YIn<sub>2</sub>N<sub>3</sub> in P-3m1, No. 164; WC; elastic Debye temperature 503.9 K
WReS<sub>4</sub> in Pm, No. 6; PBE+D3(BJ); formation energy -0.71 eV per atom
AlGa<sub>4</sub>As<sub>5</sub> in R3m, No. 160; GFN1-xTB (tight binding); shear modulus (Hill average) 29.34 GPa; Young's modulus (Hill average) 75.13 GPa; Poisson's ratio (Hill average) 0.280; Vickers hardness (empirical estimate) 4.430 GPa; longitudinal speed of sound in a polycrystal 4.478 km/s; transverse speed of sound in a polycrystal 2.474 km/s
hcp cobalt; optB88-vdW; volume 10.7 Å³ per atom [expt.: volume 11.08 Å³/atom (diffraction)]
zinc silicon nitride (ZnSiN<sub>2</sub>) in P-6m2, No. 187; r²SCAN+rVV10; density of states within about 0.2 eV of the Fermi level 0.256 states/eV per atom; mean Fermi velocity 5.125 10⁵ m/s
NbP in I41md, at 5 GPa; GGA-PBEsol; volume 15.2 Å³ per atom
NaLiMn<sub>2</sub>O<sub>4</sub> in P2, No. 3, uniaxial strain ∥ [001]: -1%; GGA-PBEsol; calculated band gap 1.10 eV
Mg<sub>4</sub>SnSiO<sub>8</sub> in F-43m, No. 216, +1.5% (001) biaxial strain; rigid-ion Morse (force field); volume 10.9 Å³ per atom
scandium aluminate (ScAlO<sub>3</sub>) in I4/mcm, No. 140; DFT-LDA; volume 9.0 Å³ per atom [expt.: ScAlO3 (Pnma): volume 9.30 Å³/atom (diffraction)]
ZrNbSi<sub>2</sub> in Pmmm, No. 47; SCAN; density of states within about 0.2 eV of the Fermi level 0.516 states/eV per atom; mean Fermi velocity 5.639 10⁵ m/s
Rb<sub>2</sub>BiNbO<sub>6</sub> in Fm-3m, No. 225; HSE; calculated band gap 1.44 eV
γ-germanium nitride in Fd-3m, No. 227; DFT-LDA; mean electron effective mass 0.19 electron masses